First-principles data

At the PET-MAD-S 1.6 (machine-learned potential) level, PtCsF6 (space group R-3m) (-3% uniaxial strain along [1-100]) shows a volume of 18.1 Å³/atom. At the HSE06+D3(BJ) level, C3HClTe3 (space group P21/c) (at 4 GPa) shows a volume of 18.5 Å³/atom. According to BEEF-vdW, IrMn2 (space group Fd-3m) has a volume of 12.2 Å³/atom. At the rev-vdW-DF2 level, Rh3W (space group Pm-3m) shows a volume of 14.1 Å³/atom. In the lab, Rh3W (P63/mmc) shows a volume of 14.00 Å³/atom (diffraction). At the PET-OMAD-S (machine-learned potential) level, InBi2 (space group P6/mmm) (-0.8% uniaxial strain along [1-100]) shows a volume of 29.9 Å³/atom. At the DFT-PBEsol level, BeSnPb3Te5 (space group R3m) shows a volume of 30.1 Å³/atom. According to DFT-r2SCAN, BiTi (space group P213) has a volume of 21.5 Å³/atom. According to DFT-PBEsol, Mg4BaGeSi2 (space group P4/mmm) has a volume of 22.5 Å³/atom. At the DFT-r2SCAN level, BaCaCu4O6 (space group P21/m) shows a volume of 14.1 Å³/atom. At the PET-OMAD-S (machine-learned potential) level, Al5CuRu4 (space group P4/mmm) (-3% uniaxial strain along [100]) shows a volume of 13.0 Å³/atom. According to DFT-HSE06, ScY3O6 (space group R-3) (at 16 GPa) has a volume of 12.9 Å³/atom. At the DFT-r2SCAN level, ordered Sc0.2Al0.8N (space group Imm2) shows a volume of 11.2 Å³/atom. According to EAM (force field), MoW5 (space group C2/m) (+1.2% biaxial strain in the (100) plane) has a volume of 16.1 Å³/atom. At the DFT-r2SCAN level, Mn3Zr5 (space group P4/mmm) shows a volume of 17.9 Å³/atom. According to PET-OMAD-S (machine-learned potential), IrNb3 (space group Pm-3n) (+1% uniaxial strain along [111]) has a volume of 16.8 Å³/atom. When unstrained IrNb3 (Pm-3n) is measured, the volume is 16.92 Å³/atom (diffraction). According to CHGNet 0.3.0 (machine-learned potential), rutile MgF2 (-3% biaxial strain in the (001) plane) has a volume of 10.9 Å³/atom. When unstrained MgF2 (P42/mnm) is measured, the volume is 10.88 Å³/atom (diffraction).